Computed values

TaN (tantalum nitride) (space group P6<sub>3</sub>/mmc, No. 194) by GGA-PBE => mean atomic volume 10.9 A^3/atom [observed: volume = 9.89 Å³/atom (diffraction)]
AlSb (aluminum antimonide) (space group F-43m, No. 216) by PET-OMAD-S+D3(BJ) (machine-learned potential) => mean atomic volume 28.2 A^3/atom [observed: volume = 28.86 Å³/atom (diffraction)]
RuPt<sub>2</sub>NiAl<sub>4</sub> (space group Pmmm, No. 47) by GGA-PBEsol => mean atomic volume 13.3 A^3/atom
Nb2Mo3 (space group C2/m) by GGA-PBEsol => mean atomic volume 16.1 A^3/atom